Calculated properties

compound & symmetry & system & method & remark & result & observed \\
\hline
TiCo & Pm-3m & - & LDA & - & density of states N(E) averaged over approximately E$_{F}$ ± 0.2 eV 1.314 states/eV per atom; mean carrier speed at the Fermi energy 3.308 10⁵ m/s; largest atomic spin magnetic moment 0.209 μ_B & - \\
TaNb$_{2}$CN$_{2}$ & Immm, orthorhombic & (001) facet, 14.0 Å thick film & GGA-PBEsol & - & density of states N(E) averaged over approximately E$_{F}$ ± 0.2 eV 0.459 states/eV per atom & - \\
fluorite-type cobalt disilicide & - & (110) facet, 7.5 Å thick film & r²SCAN & - & density of states N(E) averaged over approximately E$_{F}$ ± 0.2 eV 0.591 states/eV per atom & - \\
RuCuBC & Amm2, orthorhombic & - & GGA-PBEsol & - & density of states N(E) averaged over approximately E$_{F}$ ± 0.2 eV 0.451 states/eV per atom; mean carrier speed at the Fermi energy 3.514 10⁵ m/s & - \\
manganese selenophosphate (MnPSe$_{3}$) & R-3, rhombohedral & - & LDA & not the ground state & density of states N(E) averaged over approximately E$_{F}$ ± 0.2 eV 0.444 states/eV per atom; spin polarization P close to the Fermi level 60.14 %; largest atomic spin magnetic moment 3.834 μ_B & ordered moment 4.74 μB (for Mn, 4.2 K, neutron powder diffraction) \\
B20 NiSi & P213 & (001) surface, 6.8 Å film & PW91 & - & density of states N(E) averaged over approximately E$_{F}$ ± 0.2 eV 0.390 states/eV per atom & - \\
NbWSi4 & C2/m & (100) surface, 12.0 Å film & GGA-PBEsol & - & density of states N(E) averaged over approximately E$_{F}$ ± 0.2 eV 0.534 states/eV per atom & - \\
titanium(II) hydride (TiH$_{2}$) & - & (111) film, thickness ≈ 8 Å & r²SCAN & - & density of states N(E) averaged over approximately E$_{F}$ ± 0.2 eV 0.640 states/eV per atom & - \\